Computed values

| Crystal | Space group | Theory | Remark | Volume [Å3/atom] | expt. |
|---|---|---|---|---|---|
| SiGe | Cmc2₁ | DFT-PBEsol | - | 21.2 | - |
| NbBiLi₂O₆ | R-3 | DFT-PBE | - | 11.6 | - |
| BiSbSTe₂ | C2/m | PBE+D3(BJ) | - | 29.7 | - |
| K2ClBr | R-3m | MACE-MPA-0 (machine-learned potential) | - | 35.1 | - |
| Rb₂SeBr₆ | I4/mmm | r²SCAN+rVV10 | - | 31.9 | - |
| ScAlO₃ | C2/m | MACE-MPA-0 (machine-learned potential) | - | 11.6 | ScAlO3 (Pnma): volume 9.30 Å³/atom (293 K, diffraction) |
| SnCuAg | I4/mmm | DFT-PBE | - | 18.9 | - |
| CuAu-type GaInP₂ | - | PBE+D3(BJ) | - | 23.2 | - |
| SnGe₃ | R3m | DFT-PBE | - | 27.0 | - |
| NbS₂Cl₂ | C2/m | PET-MAD-S 1.6+D3(BJ) (machine-learned potential) | - | 21.5 | volume 21.90 Å³/atom (diffraction) |
| PbSiGe₆ | Amm2 | DFT-PBEsol | - | 24.8 | - |
| AgLi | I4₁/amd | DFT-PBE | - | 16.4 | AgLi (Pm-3m): volume 15.90 Å³/atom (diffraction) |
| diamond-cubic Ge | Fd-3m | DFT-PBE | - | 23.9 | volume 22.64 Å³/atom (298 K, diffraction) |
| CdMgZn2Te4 | Pm | DFT (LDA) | - | 30.2 | - |
| titanium monoboride | Pnma | SevenNet-l3i5 (machine-learned potential) | - | 10.7 | volume 10.67 Å³/atom (diffraction) |
| Na2BrF | P4/mmm | vdW-DF-cx | - | 21.5 | - |
| vacancy-ordered double perovskite rubidium hexachloroplatinate(IV) | Fm-3m | MACE-MPA-0 (machine-learned potential) | - | 30.9 | volume 26.81 Å³/atom (diffraction) |
| HgSnN2 | P3m1 | PET-OMat-S (machine-learned potential) | - | 17.0 | - |
| In₃AlSc₆N₁₀ | Pm | DFT-PBEsol | - | 11.3 | - |
| cesium chloride | Pm-3m | PET-OMat-S+D3(BJ) (machine-learned potential) | - | 35.4 | volume 35.04 Å³/atom (diffraction) |
| Zr₂N | P4₂/mnm | rev-vdW-DF2 | - | 16.2 | - |
| Pb₅Se₂Te₃ | C2/m | DFT-PBEsol | - | 31.4 | - |
| zinc-blende boron phosphide | F-43m | DFT-PBEsol | - | 11.5 | volume 11.77 Å³/atom (diffraction) |
| B2 RhMn | - | DFT-PBEsol | - | 13.3 | volume 14.20 Å³/atom (diffraction) |
| Ni₂Pt | Immm | vdW-DF-C09 | - | 12.2 | - |
| CaC2 | Cmcm | SevenNet-l3i5 (machine-learned potential) | - | 13.1 | CaC2 (P-1): volume 16.32 Å³/atom (diffraction) |
| PdPtSi₂ | Pmn2₁ | DFT-PBE | - | 15.2 | - |
| PtNi₅Si₃ | Amm2 | MACE-MPA-0 (machine-learned potential) | doubtful: it relaxed to a cell whose proportions differ from the given one's by over 8% | 12.0 | - |
| CsCdBr3 | P63/mmc | DFT-PBEsol | - | 33.7 | CsCdBr3 (P63mc): volume 34.87 Å³/atom (293 K, diffraction) |
| Nowotny–Juza lithium zinc phosphide | - | DFT-r2SCAN | - | 15.5 | volume 16.08 Å³/atom (diffraction) |
| Hf₄Se₃S₅ | Cm | SevenNet-0+D3(BJ) (machine-learned potential) | - | 22.4 | - |
| InAl₃As₄ | P-43m | MACE-MPA-0 (machine-learned potential) | - | 24.8 | - |